First-principles data

crystal	symmetry	theory	bulk modulus [GPa]	experimental value
orthorhombic CoCuAl	Imma	EAM (force field)	120	-
YB6	Pm-3m	PBEsol	177	bulk modulus 165.9 GPa (cubic CaB6-type, 300 K, synchrotron X-ray diffraction in diamond anvil cell)
rock-salt SnSe	-	PET-OMat-S (machine-learned potential)	46	SnSe (Pnma): bulk modulus 31 GPa (isothermal)
tetragonal CPb₃	P-4m2	PET-MAD-S 1.6 (machine-learned potential)	42	-